DFT results

Al4N3P [P3m1], on the lattice of Ga4N3P
functional: HSE06
computed band-gap energy: 0.00 eV

niobium titanium tin sulfide (Nb2TiSnS8) [P-1]
functional: PET-MAD-S 1.6 (machine-learned potential)
remark: doubtful: it includes the strain energy of another functional's geometry
energy of mixing ΔE_mix (reference states: NbSnS4 and NbTiS4, both in space group C2/m): 18.45 meV/atom

V2CP2 [C2/m]
functional: r2SCAN+D3(BJ)
remark: without LO-TO splitting
ω_max(Γ): 661 cm-1

Ag2GaBTe4 [I-4]
functional: PBEsol+D3
ΔH_f: 0.04 eV per atom

intermetallic MgY2Ag [P4/mmm]
functional: PBEsol
electron-phonon resistivity at 300 K: 51.6 uOhm cm

intermetallic Nb2Pt [I4/mcm]
functional: HSE06
atomic volume: 17.5 Å3/atom

Sc2S2Se [Immm]
functional: LDA
ΔH_f: -1.98 eV per atom

orthorhombic lanthanum scandate, +1.6% biaxial strain in the (001) plane
functional: r²SCAN
min. optical phonon freq. at Γ (imag. as negative): 90.36 cm-1
orientationally averaged electronic relative permittivity ε_r,∞: 4.613
n_∞ (orientational average): 2.148
observed: LaScO3 (Pnma): refractive index 2.15 (film, ellipsometry at 400 nm)

lithium thallium gallium sulfide (Li2TlGaS4) [I-4]
functional: SOGGA
hole eff. mass (directional harmonic avg.): 0.778 mₑ

RbAu3Te2 [P-3m1]
functional: LDA
remark: doubtful: it relaxed to a cell whose proportions differ from the given one's by over 8%
ΔH_f: -0.24 eV per atom

yttrium gallium telluride (YGaTe3) [Cmc21]
functional: PET-OMat-S+D3(BJ) (machine-learned potential)
atomic volume: 33.0 Å3/atom

rocksalt scandium mononitride, +3% biaxial strain in the (110) plane
functional: AM05
computed band-gap energy: 0.00 eV
observed: unstrained ScN (Fm-3m): band gap 0.9 eV